Computed values

wurtzite lithium fluoride was studied in r2SCAN, where its average volume per atom equals 9.8 A^3/atom. In experiments on LiF (Fm-3m), the volume is 8.17 Å³/atom (diffraction). Within r2SCAN+rVV10, anti-Ruddlesden-Popper Ca₄OSb₂ is found to have a crystal density of 3.95 g/cm³, an energy above the convex hull of competing phases of -84 meV/atom and a cohesive energy (E_coh) of 4.35 eV atom⁻¹. Within r2SCAN, LaCoFeO6 (P312) is found to have an average volume per atom of 11.9 A^3/atom. Within r2SCAN, rhombohedral LaFeO3 (R-3c) is found to have a crystal density of 6.67 g/cm³, an energy above the convex hull of competing phases of 6 meV/atom and a cohesive energy (E_coh) of 6.21 eV atom⁻¹. Experiment gives LaFeO3 (orthorhombic, Pnma) a density of 6.63 g/cm³. Ac2Co15Br2 (P-3) was studied in r2SCAN, where its computed band gap Eg equals 0.00 eV. Mn₂PtTe (#67) was studied in r2SCAN, where its E_form equals -0.59 eV atom⁻¹. Within r2SCAN, BaLaFe2O5 (P4/mmm) is found to have a magnetization M of 0.00 μB per atom. F₆Fe₂Rb (#131) was studied in r2SCAN+U, where its average volume per atom equals 14.7 A^3/atom. In experiments on F6Fe2Rb (Pnma), the volume is 14.78 Å³/atom (296 K, diffraction).